{"formula": "As2O6Pb", "sg": "No. 162", "xc": "LDA", "volume per atom [Å³ per atom]": 12.4}
{"formula": "cadmium cyanamide", "sg": "No. 166", "xc": "N12", "volume per atom [Å³ per atom]": 13.1, "experiment": "volume 13.10 Å³/atom (diffraction)"}